Calculated properties

Crystal; Symmetry; Case; expt.; Theory; Remark; Result
trigonal MoVTe4; P-3m1; (0001)-plane biaxial strain: -1%; -; SCAN+rVV10; -; maximum atom-resolved spin moment 1.257 μ_B
tetragonal Sr4CuO5; I4/m; -; -; PBEsol; -; maximum atom-resolved spin moment 0.536 μ_B
CoNi5Cu4; P4/mmm; -; -; SCAN+rVV10; -; maximum atom-resolved spin moment 2.013 μ_B
orthorhombic Rb2MnBr4; Fmmm; -; -; revTPSS; -; maximum atom-resolved spin moment 4.346 μ_B
CuMn2InS4; I-42m; on the lattice of CuMn2InSe4; -; MS-PBEl; -; maximum atom-resolved spin moment 4.444 μ_B
monoclinic ZrV2O6; Cm; FM configuration; -; r2SCAN-L; -; maximum atom-resolved spin moment 1.144 μ_B
tetragonal Mn2RuGaN; P4/mmm; -; -; HSE06; -; maximum atom-resolved spin moment 3.462 μ_B
rhombohedral Ba2LaRuO6; R-3; +2% [0001] uniaxial strain; unstrained Ba2LaRuO6 (P-1): ordered moment = 1.96 μB (powder, for Ru, neutron diffraction); MGGAC; -; maximum atom-resolved spin moment 2.243 μ_B
triclinic CuMnO2; P-1; -1% [100] uniaxial strain; unstrained CuMnO2 (triclinic low-temperature crednerite (C-1 setting), P-1): ordered moment = 3.03 μB (for Mn, 4 K, neutron powder diffraction); r²SCAN; -; "maximum atom-resolved spin moment 3.692 μ_B; elastic strain energy 0.915 meV per atom; tension-positive uniaxial stress -2.261 GPa"
orthorhombic CsUCuSe3; Cmcm; (100)-plane biaxial strain: +0.5%; -; HSE06; -; maximum atom-resolved spin moment 1.942 μ_B
orthorhombic KU2Te6; Immm; -; -; HSE06; -; maximum atom-resolved spin moment 2.024 μ_B
trigonal Sr3NiSb2O9; P-3m1; -; -; r²SCAN; -; maximum atom-resolved spin moment 1.687 μ_B
trigonal HfV3S5Te3; P3m1; -; -; HSE06+D3(BJ); -; maximum atom-resolved spin moment 1.387 μ_B
cubic Ca3CoO; Pm-3m; 120° spin spiral; -; r²SCAN; -; maximum atom-resolved spin moment 1.922 μ_B
orthorhombic Cr2OSeBr2; Pmmn; at p = 1 GPa; -; HISS; -; maximum atom-resolved spin moment 2.938 μ_B
tetragonal Sr3NiN2O; P4/mmm; under biaxial strain of +1.5% in the (001) plane, other dimensions fixed; -; PBEsol; -; "maximum atom-resolved spin moment 0.936 μ_B; elastic strain energy 4.182 meV per atom; mean in-plane stress σ∥ (positive = tensile) 2.581 GPa"
cubic CsMnCl3 (cesium manganese chloride); Pm-3m; (001)-plane biaxial strain: +1.5%; -; LDA; -; maximum atom-resolved spin moment 4.425 μ_B
orthorhombic Ba5V4NiO15; Cmmm; -; -; r²SCAN; -; maximum atom-resolved spin moment 1.700 μ_B
Ni2Mo3O8; P63mc; -; ordered moment = 1.47 μB (hexagonal, polar honeycomb M2Mo3O8 type, single crystal, for Ni, 2 K, single-crystal neutron diffraction); HSE06; doubtful: a label or description may not fit the structure that was computed; maximum atom-resolved spin moment 1.723 μ_B
CaTiCl5; C2/c; -; -; HISS; -; maximum atom-resolved spin moment 0.881 μ_B
triclinic MgCdMn4S2Se4; P1; -; -; HSE06; not the ground state; maximum atom-resolved spin moment 4.489 μ_B
rhombohedral Mn3Cr5Fe3Si5; R3m; (0001)-plane biaxial strain: +1.5%; -; PBEsol; doubtful; "maximum atom-resolved spin moment 2.184 μ_B; elastic strain energy 5.832 meV per atom; mean in-plane stress σ∥ (positive = tensile) 5.702 GPa"
monoclinic Fe2P2O7 (ferrous pyrophosphate); C2/m; +1% [010] uniaxial strain; -; PBEsol; -; "maximum atom-resolved spin moment 3.605 μ_B; elastic strain energy 0.268 meV per atom; tension-positive uniaxial stress 1.029 GPa"
monoclinic Na2ScCrSe4; P2/m; magnetic ordering: UUD; -; AM05; -; "maximum atom-resolved spin moment 2.976 μ_B; E − E(FM start) 13.54 meV per Cr atom"